DFT results

Calculations on moganite (O<sub>2</sub>Si) (C2/c) with HSE12s yield a volume per atom of 13 Å³ per atom. In the lab, it shows a volume of 12.67 Å³/atom (298 K, diffraction).